DFT (r2SCAN) predicts that NbZr5C2N4 (No. 187) has a volume of 12.1 Å³/atom.
hybrid DFT (HSE06) gives Ta3Ti (No. 12) a volume of 17.8 Å³/atom.
OFR2 gives NbTaZr2O8F2 (No. 3) a volume of 13.2 Å³/atom.
optB86b-vdW gives MgNi (R-3m) a volume of 14.4 Å³/atom.
DFT (r2SCAN) predicts that Si (C2/m) (-1% uniaxial strain along [100]) has a volume of 20.8 Å³/atom. In experiments on unstrained Si (Fd-3m), the volume is 20.02 Å³/atom (298 K, diffraction).
hybrid DFT (HSE06) predicts that MgTiCuZn (F-43m) (+3% biaxial strain in the (110) plane) has a volume of 16.0 Å³/atom.
DFT (r2SCAN) gives Mo2W (No. 123) a volume of 15.7 Å³/atom.
optB86b-vdW predicts that PdK2Se2 (No. 71) has a volume of 26.7 Å³/atom.